First-principles data

## rhombohedral Al1 In1 O3 (R-3c, No. 167), under biaxial strain of +1% in the (0001) plane
PBE results
volume: 10.4 Å3/atom

## rock-salt zinc monoxide
SevenNet-0 (machine-learned potential) results
volume: 10.2 Å3/atom
experiment: ZnO (P63mc): volume = 11.90 Å³/atom (298 K, diffraction)

## tetragonal Co3 Pt2 Si10 (I4/mmm, No. 139), under biaxial strain of -1% in the (100) plane
PET-OMat-S (machine-learned potential) results
volume: 13.9 Å3/atom

## orthorhombic Al2 Ga1 N3 (C222, No. 21), P = 7.5 GPa
PET-OMat-S+D3(BJ) (machine-learned potential) results
volume: 10.4 Å3/atom

## CsCl-type LiHg
LDA results
volume: 16.4 Å3/atom
experiment: volume = 17.76 Å³/atom (diffraction)

## MoSSe (P-3m1)
r2SCAN+rVV10 results
volume: 19.4 Å3/atom

## monoclinic ordered Mg0.5Cd0.5PbO2 (Pm, No. 6)
MACE-MPA-0+D3(BJ) (machine-learned potential) results
volume: 18.3 Å3/atom

## monoclinic Ca1 Cd2 Mg2 O6 Zn1 (Cm, No. 8)
MACE-MPA-0+D3(BJ) (machine-learned potential) results
volume: 14.3 Å3/atom

## L21 MnRu2Si
PBEsol results
volume: 12.5 Å3/atom

## tetragonal vanadium(IV) oxide (VO2) (I41/amd, No. 141)
MACE-MPA-0 (machine-learned potential) results
volume: 11.6 Å3/atom
experiment: VO2 (P21/c): volume = 9.84 Å³/atom (diffraction)

## rhombohedral Mo1 N5 Ti4 (R-3m, No. 166), under biaxial strain of +1% in the (0001) plane
PBE results
volume: 9.8 Å3/atom

## rhombohedral Al2 Lu1 O6 Sc1 (R3, No. 146)
PBE results
volume: 10.7 Å3/atom

## Ru2RhNiAl4 (R-3m), -2% uniaxial strain along [0001]
PET-OMat-S (machine-learned potential) results
volume: 13.0 Å3/atom

## 21R-carborundum
PET-OMAD-S (machine-learned potential) results
volume: 10.3 Å3/atom
experiment: SiC (P3m1): volume = 10.34 Å³/atom (diffraction)

## tetragonal Ca1 Li1 Ni1 P2 (I-4m2, No. 119)
MACE-MPA-0 (machine-learned potential) results
volume: 15.3 Å3/atom

## MoPAs (Cmc21), +2.4% uniaxial strain along [100]
PET-OMAD-S (machine-learned potential) results
volume: 15.6 Å3/atom

## cubic potassium hexabromotellurate(IV) (K2TeBr6) (Fm-3m, No. 225), P = 2 GPa
LDA results
volume: 28.5 Å3/atom
experiment: K2TeBr6 (Fm-3m) at ambient pressure: volume = 34.47 Å³/atom (diffraction)

## cubic ordered Zr0.25Ti0.75N (Pm-3m, No. 221), -2% uniaxial deformation along [001]
MACE-MPA-0 (machine-learned potential) results
volume: 10.3 Å3/atom

## hexagonal Cu1 Li1 Na2 Se2 (P-6m2, No. 187), under biaxial strain of +0.5% in the (0001) plane
PW91 results
volume: 20.9 Å3/atom

## orthorhombic zinc indium selenide (ZnIn2Se4) (Aem2, No. 39), under biaxial strain of -2.4% in the (001) plane
PET-MAD-S 1.6 (machine-learned potential) results
volume: 26.7 Å3/atom
experiment: unstrained ZnIn2Se4 (I-4): volume = 26.60 Å³/atom (diffraction)

## rhombohedral niobium(IV) telluride (NbTe2) (R3m, No. 160)
rev-vdW-DF2 results
volume: 26.5 Å3/atom
experiment: NbTe2 (C2/m): volume = 26.20 Å³/atom (diffraction)

## tetragonal Co6 Fe1 Mn1 (P4/mmm, No. 123)
PBEsol results
remark: doubtful
volume: 10.4 Å3/atom

## tetragonal rutile tin(IV) oxide, P = 4.5 GPa
PBE results
volume: 12.2 Å3/atom
experiment: SnO2 (P42/mnm) at ambient pressure: volume = 11.91 Å³/atom (diffraction)

## orthorhombic F3 Hf2 N3 Pb2 (Pmmm, No. 47), P = 12 GPa
PET-OMat-S (machine-learned potential) results
volume: 13.9 Å3/atom

## orthorhombic C3 Hf2 Zr1 (Cmcm, No. 63), under biaxial strain of -2.4% in the (001) plane
PET-OMat-S (machine-learned potential) results
volume: 12.2 Å3/atom

## hexagonal close-packed elemental ruthenium
GFN1-xTB (tight binding) results
volume: 14.1 Å3/atom
experiment: volume = 13.55 Å³/atom (diffraction)

## rhombohedral Au5 Bi1 (R32, No. 155)
PBE results
volume: 20.1 Å3/atom

## tetragonal Ag1 Co1 In5 Sn1 (P4mm, No. 99), P = 1.5 GPa
SevenNet-0 (machine-learned potential) results
volume: 22.3 Å3/atom

## trigonal ordered HgS0.5Se0.25Te0.25 (P3m1, No. 156)
Stillinger-Weber (force field) results
volume: 27.7 Å3/atom

## trigonal C5 Ge3 Si4 Sn4 (P3m1, No. 156), P = 6 GPa
LDA results
volume: 15.5 Å3/atom

## monoclinic Al1 Ga2 P3 (Cm, No. 8)
GFN1-xTB (tight binding) results
volume: 22.1 Å3/atom

## rhombohedral Fe1 O3 Zr1 (R3c, No. 161)
PBE+U results
volume: 12.1 Å3/atom